Simulation summary

At the GLLB-SC level, ZnO [P42/mnm] shows a calculated minimum direct band gap of 2.354 eV. Experimentally, ZnO (wurtzite, P63mc) has a band gap of 3.37 eV (bulk).

At the PBE+D3(BJ) level, YTaBr<sub>2</sub>Cl<sub>6</sub> [P1, No. 1] (-0.5% uniaxial strain along [001]) shows a calculated minimum direct band gap of 1.697 eV.

At the HSE06@PBE level, Mg<sub>2</sub>Hg<sub>2</sub>OF<sub>6</sub> [Pmmn, No. 59] shows a calculated minimum direct band gap of 3.625 eV.

According to HSE06@PBE, berlinite-type GaPO<sub>4</sub> (-1% biaxial strain in the (0001) plane) has a calculated minimum direct band gap of 6.473 eV. Experiment gives unstrained GaPO4 (P3121) a band gap of 7.1 eV.

At the GW (G0W0 from LDA) level, cuprite Cu<sub>2</sub>O (+2.4% biaxial strain in the (111) plane) shows a calculated minimum direct band gap of 1.235 eV. As measured, unstrained Cu2O (cubic cuprite, Pn-3m) has a band gap of 2.17 eV (4 K, optical spectroscopy).

At the HSE level, ScInGaN3 [P-3m1] (on the lattice of ScInAlN3) shows a calculated minimum direct band gap of 2.354 eV.

At the HSE06@PBE level, Ba<sub>2</sub>ZrSnO<sub>6</sub> [P4/mmm, No. 123] shows a calculated minimum direct band gap of 3.878 eV. Measurements on BaZr0.5Sn0.5O3 (alloy, Pm-3m) find a band gap of 4.2 eV (UV-vis diffuse reflectance at room temperature).

At the HSE06@PBE level, HfCl<sub>4</sub> [P2/c, No. 13] shows a calculated minimum direct band gap of 5.489 eV.

According to HSE06@PBE, PbMgBr<sub>2</sub>I<sub>2</sub> [Pmm2, No. 25] (on the lattice of CdMgBr2I2) has a calculated minimum direct band gap of 3.077 eV.

According to LDA, CdMgSSe [P3m1, No. 156] (+1.5% uniaxial strain along [1-100]) has a calculated minimum direct band gap of 1.226 eV.

According to GGA-PBE, Mg2Be2TeSe3 [R3m] has a calculated minimum direct band gap of 1.192 eV.

At the GGA-PBEsol level, Li4AgF5 [C2/m] (+0.75% biaxial strain in the (001) plane) shows a calculated minimum direct band gap of 2.803 eV.